r2SCAN0 gives NaY2AgSe4 (P2/m) a calculated minimum direct energy gap of 3.875 eV. As measured, BeO (wurtzite, P63mc) has a band gap of 10.6 eV. MGGAC gives beta-beryllium monoxide a calculated minimum direct energy gap of 8.523 eV. LDA gives Cu2CdGeSSe3 (Cm) (pressure: 2 GPa) (remark: doubtful: the gap is so narrow that the bands may be crossed or inverted) a calculated minimum direct energy gap of 0.053 eV. PBEsol gives ordered Hf0.5Ti0.5GeO4 (Cmm2) a calculated minimum direct energy gap of 1.809 eV. HSE06 gives BiSb3O8 (C2) (+3% (001) biaxial strain) a calculated minimum direct energy gap of 3.567 eV. In the lab, unstrained AgAlS2 (I-42d) shows a band gap of 3.13 eV (single crystal, room-temperature gap). DD-RSH-CAM predicts that chalcopyrite silver thioaluminate (+2.4% (110) biaxial strain) has a calculated minimum direct energy gap of 3.597 eV. HSE06 gives ordered In0.2Al0.8Sb (Cm) a calculated minimum direct energy gap of 1.804 eV, a reciprocal of the direction-averaged inverse hole effective mass of 0.180 m0, a Hill-averaged shear modulus G_H of 30.75 GPa, a Hill-averaged Young's modulus of 77.45 GPa, a polycrystalline Poisson's ratio ν (Hill average) of 0.259 and an empirically estimated Vickers hardness of 4.643 GPa. In experiments on unstrained K2ThCu2S4 (C2/m), the optical gap is 2.17 eV (at an unstated temperature, by optical spectroscopy). CAM-B3LYP+SOC predicts that K2ThCu2S4 (C2/m) (+0.5% (100) biaxial strain) has a calculated minimum direct energy gap of 4.855 eV.